Measurements on BP (F-43m) find a smallest direct gap of 4.25 eV (film, photo- and electroreflectance). When wurtzite boron phosphide is calculated with WC, the calculated smallest direct gap is 2.722 eV.
We ran PBEsol on Ca2Cu4Te3Se (Cm) and found that its electron effective mass is 0.15 m_e.
We ran PET-MAD-S 1.6 (machine-learned potential) on Al₂Hg₂MgBa (P3̄m1, trigonal) and found that its elastic constant C44 is 10.04 GPa, its Poisson's ratio (Hill average) is 0.362, its longitudinal speed of sound in a polycrystal is 3.286 km/s, its transverse speed of sound in a polycrystal is 1.526 km/s and its elastic Debye temperature is 175.2 K.
When Pd₂YAg (P4/mmm, tetragonal) is calculated with PBEsol, the density of states within about 0.2 eV of the Fermi level is 0.326 states/eV per atom, the mean Fermi velocity is 5.496 10⁵ m/s, the shear modulus (Hill average) is 38.09 GPa, the Young's modulus (Hill average) is 103.4 GPa, the elastic constant C11 is 143.7 GPa and the elastic constant C12 is 125.6 GPa.